Benchmark for SrCa2WN4 (Pbca)

Volume: experiment: 16.82 Å³/atom (diffraction) | calculated: hybrid DFT (HSE06) 16.69 Å³/atom; DFT (r2SCAN) 16.67 Å³/atom